Computed values

formula, symmetry, case, functional, remark, result, experiment
FeGe2In3Sc3 (10-10) surface, P-62m, 12.2 Å film, PBEsol, -, electron work function 3.5 eV, -
Al5As6In2Sb, Cm, "Vac_As⁰ (site 1 of 6), 42-atom cell, from the pure elements", MACE-MPA-0 (machine-learned potential), -, E_f 3.5 eV, -
FeSc3Si3, C2/m, "Hf_Sc (10-fold site), 1 in 18", OFR2, -, density of states within about 0.4 eV of the Fermi energy 0.618 states/eV per atom, -
NiSnY, P31m, -, r2SCAN+rVV10, -, density of states within about 0.4 eV of the Fermi energy 0.405 states/eV per atom, -
Co2PtSi2 (100) surface, P4/mbm, 13.2 Å film, LDA, doubtful: it includes the strain energy of another functional's geometry, surface energy γ 2.6 J/m^2, -
CdO (001) surface, Fm-3m, 21.2 Å film, PBEsol+SOC, -, density of states within about 0.2 eV of the Fermi energy 0.229 states/eV per atom, -
Cu3Au-type InPt3, -, "As_In, 6.25% As", MS-B86bl, -, density of states within about 0.4 eV of the Fermi energy 0.635 states/eV per atom, -
CoMnSnTi, F-43m, "Mn_Co⁰, 32-atom cell, from the pure elements", r²SCAN, "doubtful: the cells may be in different spin or electronic states, so their differences needn't come from the stated change", E_f 0.4 eV, -
Cr4GaW, F-43m, "Sb_Cr, 1 in 16", r²SCAN, -, a-axis lattice constant 6.797 Å; average bond length at the dopant site (6 nearest neighbors) 2.519 Å; relative change in volume per atom 3.700 %, -
BeCd3Te4 (100) surface, I-42m, 9.4 Å film, WC, -, "calculated direct gap Eg,dir 0.686 eV", -
AlCrF6, P-31c, "Vac_F⁰, 48-atom cell, from the pure elements", HSE06, doubtful: it includes the strain energy of another functional's geometry, E_f 4.8 eV, -
AuLa2Pt2 (100) surface, P4/mbm, 11.5 Å film, vdW-DF2, doubtful, density of states within about 0.2 eV of the Fermi energy 0.657 states/eV per atom, -
K2AgVCl6, P-3m1, "(10-10) surface, 11.9 Å film", HSE06, -, net magnetic moment μ 0.2 μ_B/atom, -
I5Li2Mn, Cm, "Vac_Li⁰, 32-atom cell", PBEsol+DMFT, -, largest screened d-shell local moment in the paramagnetic phase 4.351 Bohr magnetons; largest instantaneous d-shell moment m_inst 4.428 Bohr magnetons, -
O8ScTa2Y, P2, -, HSE06, -, optical transition energy (median) 10.29 eV; enthalpy of mixing ΔH_mix from the P2/c end members YTaO4 and ScTaO4 16.88 meV per atom, -
Ag2InMg2, P4/mbm, "Ga_In, 1 in 6", PET-OMAD-S (machine-learned potential), -, substitution energy 0.3 eV, -
As2MoSc6, P-62m, -, HLE17, -, density of states within about 0.4 eV of the Fermi energy 0.971 states/eV per atom, -
HfMgNiZn, F-43m, "Cd_Mg, 1 in 8", r²SCAN, -, density of states within about 0.4 eV of the Fermi energy 0.486 states/eV per atom, -
La3FeO6, Cmc21, "N substituting for O (site 3 of 4), 8.33% N", PBEsol, -, total spin moment ms of the cell 9 Bohr magnetons; largest local spin magnetic moment μ_spin 3.738 Bohr magnetons, -
Pt4Sc5Sn (110) surface, P4/mmm, 9.2 Å film, HSE06, -, density of states within about 0.2 eV of the Fermi energy 0.339 states/eV per atom, -
TiAl, Pmma, "(010) surface, 9.7 Å film", r2SCAN+D3(BJ)-ATM, -, surface energy γ 1.9 J/m^2, -
O2Pu2S, P-3m1, -, PET-OMat-S+D3(BJ) (machine-learned potential), -, cell volume per atom 16 Å3/atom, volume 18.13 Å³/atom (diffraction)
C3Hf4O2Zr2, C2, -, MACE-MPA-0 (machine-learned potential), -, bulk elastic modulus 199 GPa, -
Li2O (001) surface, P42/mnm, 12.2 Å film, HISS, -, "calculated direct gap Eg,dir 5.148 eV", -